First-principles data

- Mn3Ir4Ga (Pmmm): GGA-PBEsol (remark: doubtful) cell volume per atom 13.2 Å^3/atom
- CsTiI3 (P63/mmc), +2% biaxial strain in the (10-10) plane: r²SCAN spin polarisation near the Fermi level 99.94 %, largest local magnetic moment (spin contribution) 1.369 μ_B
- AgZn₅ (Cmmm), (001) plane strained biaxially by +2.4%: LDA (VWN) near-Fermi-level density of states (DOS, window half-width ≈ 0.2 eV) 0.290 states/eV per atom
- NiAs-type NbS: rMGGAC near-Fermi-level density of states (DOS, window half-width ≈ 0.2 eV) 0.640 states/eV per atom, average band velocity magnitude at EF 5.700 10⁵ m/s
- Mn3Pt12Cu (P4/mmm): SevenNet-0 (machine-learned potential) cell volume per atom 15.2 Å^3/atom
- Ga2Al2NP3 (Cm), +2% biaxial strain in the (100) plane: DFT-LDA calculated VBM–CBM gap 0.41 eV
- Mo2CrS2Se4 (P3m1): r2SCAN+rVV10 (remark: not the ground state; doubtful) cell volume per atom 19.7 Å^3/atom
- Nb₄CdC₂As (P6̄m2): BEEF-vdW cell volume per atom 15.3 Å^3/atom
- YPb2 (I41/amd): r²SCAN density 8.926 g/cm3, ⟨dNN⟩ 3.148 Å, lattice constant a 4.204 Å, lattice parameter c 21.19 Å, mean distance between the lead site and the 3 closest atoms 3.062 Å
- VGaO₃ (P6₃/mmc): DFT-LDA magnetic moment 0.40 μB per atom
- CoPtAl₆ (R3m): EAM (force field) (remark: doubtful: it relaxed to a cell whose proportions differ from the given one's by over 8%) bulk modulus B0 76 GPa
- orthorhombic SrSnO₃ (Pnma): HSE longest Sn bond length in the first coordination shell 2.059 Å
- Ti₅Pt₄Al (P4/mmm): BLYP near-Fermi-level density of states (DOS, window half-width ≈ 0.2 eV) 1.180 states/eV per atom
- Ca₂Bi₂O₇ (C2/m): WC (remark: doubtful) hole effective mass mh* harmonically averaged over directions 2.658 mₑ
- InAl₂B₂As₅ (P1), ordered P1 structure with 63% unlike-atom pairs: MACE-MPA-0 (machine-learned potential) bulk modulus B0 70 GPa
- CrTi2Te4 (C2/m), spins up-up-down: HSE calculated VBM–CBM gap 0.00 eV
- NiCuAl4 (C2/m): BEEF-vdW formation enthalpy -0.21 eV/atom
- CoPt₇ (I4/mmm): GGA-PBEsol near-Fermi-level density of states (DOS, window half-width ≈ 0.2 eV) 1.406 states/eV per atom, spin polarisation near the Fermi level -24.07 %, largest local magnetic moment (spin contribution) 2.016 μ_B, magnetocrystalline anisotropy energy density (positive for an easy axis) -0.235 MJ/m³, orbital part of the moment on the most strongly magnetic element 0.008 μ_B
- ZrRuSi₄C₆ (Pmm2): MACE-MPA-0 (machine-learned potential) (remark: without LO-TO splitting) highest optical phonon frequency at Γ 786 cm-1
- HfCr₄Al₃ (P4/mmm): r²SCAN magnetic moment 1.32 μB per atom
- ordered BaAuAs₀.₅Sb₀.₅ (P6̄m2): GGA-PBEsol cell volume per atom 28.4 Å^3/atom
- TiCoSi (F-43m): GGA-PBEsol formation enthalpy -0.62 eV/atom
- Mn2Rh3Ge (P-3m1): rVV10 cell volume per atom 14.3 Å^3/atom
- CdSiN2 (P-6m2): r2SCAN+D3(BJ) cell volume per atom 14.3 Å^3/atom
- BaSrAgBi (F4̄3m): HLE17 onset of the high-absorption region (α ≥ 10/μm) 0.753 eV, power reflection coefficient at 589 nm 33.87 %, 589 nm refractive index 3.394, imaginary part of the refractive index at 589 nm 1.105, 193 nm refractive index 0.898, imaginary part of the refractive index at 193 nm 1.462
- ZrTaW₂C₄ (C2/m), at 4.5 GPa: GGA-PBEsol cell volume per atom 10.8 Å^3/atom
- In₄Al₂NAs₅ (P3m1), at 1.5 GPa: TASK (remark: doubtful: so small a gap may close between the k-points) onset of the high-absorption region (α ≥ 10/μm) 2.781 eV, power reflection coefficient at 589 nm 25.53 %, 589 nm refractive index 3.023, imaginary part of the refractive index at 589 nm 0.229, 193 nm refractive index 1.948, imaginary part of the refractive index at 193 nm 2.418
- LiAlSe₂ (Aem2): DFT-LDA (remark: doubtful) hole effective mass mh* harmonically averaged over directions 0.977 mₑ
- beta-GaS (P6₃/mmc): rev-vdW-DF2 calculated direct band gap 1.444 eV [measured: smallest direct gap 3.1 eV (hexagonal layered)]
- Pd5Au (P4/mmm): PET-OMAD-S (machine-learned potential) elastic modulus C44 64.28 GPa, ν_VRH 0.406, polycrystalline longitudinal sound velocity 4.217 km/s, polycrystalline transverse sound velocity 1.677 km/s, elastic-constant Debye temperature TD 229.7 K
- C30H12O4 (P-1), at 4 GPa: HSE06+D3(BJ) calculated direct band gap 1.742 eV [measured: C30H12O4 (P-1): optical gap 2.2 eV (film, UV-vis absorption onset)]
- CTe₂ (Cmce), at 3 GPa: r2SCAN+D3(BJ) lattice constant a 6.164 Å, b lattice parameter 5.885 Å, lattice parameter c 8.835 Å, density 5.537 g/cm3, ⟨dNN⟩ 1.913 Å, mean radius of the first coordination shell around the tellurium site 1.913 Å